First-principles data

At the PBEsol level, tetragonal PtMo2W (P4/mmm) shows an elastic stiffness coefficient c13 of 249.1 GPa, an elastic stiffness coefficient c33 of 391.5 GPa, an elastic stiffness coefficient c44 of 193.1 GPa, a Drude plasma energy ħω_p averaged over directions of 7.697 eV, a basal-plane Drude plasma energy ħω_p of 7.565 eV and a Drude plasma energy ħω_p along the c axis of 7.956 eV.

At the LDA level, L12 Cu3Pt (remark: doubtful: the cell isn't fully relaxed) shows a V/N of 12.0 Å³/atom.

According to r²SCAN, hcp scandium has a V/N of 24.9 Å³/atom. Experiment gives Sc (P63/mmc) a volume of 24.81 Å³/atom (diffraction).

According to r²SCAN, hexagonal niobium(III) nitride (P-62m) has a ρ_ab (phonon-limited, 300 K) of 13.95 micro-ohm cm, a phonon-limited resistivity along the c axis at 300 K of 15.64 micro-ohm cm, an electron-phonon mass enhancement parameter λ of 0.129 and an electronic mean free path at T = 300 K of 27.01 nm. In experiments on NbN (Fm-3m), the electron–phonon coupling constant is 0.906 (by McMillan's formula). In experiments on NbN (phase not stated), the resistivity is 58 μΩ cm and the resistivity is 78 μΩ cm.

According to PBEsol, tetragonal VTi2C3 (I4/mmm) has an incompressibility of 286 GPa.

According to AM05, NiAl (P4/mmm) (on the lattice of NiCu) has a directionally averaged resistivity–mean free path product of 8.359 10⁻¹⁶ Ω m², a (ρλ)_ab of 11.34 10⁻¹⁶ Ω m² and a ρ_0λ along c of 5.478 10⁻¹⁶ Ω m².

According to GFN1-xTB (tight binding), zinc-blende boron monoarsenide (+1.5% biaxial strain in the (001) plane) has a hole eff. mass (directional harmonic avg.) of 0.196 mₑ, a strain energy of 5.762 meV per atom and an average in-plane stress (tensile positive) of 4.585 GPa.

At the PBEsol level, tetragonal KCsH2 (P4/mmm) shows a polycrystalline transverse sound velocity of 1.788 km/s and a Debye temperature (elastic) of 195.8 K.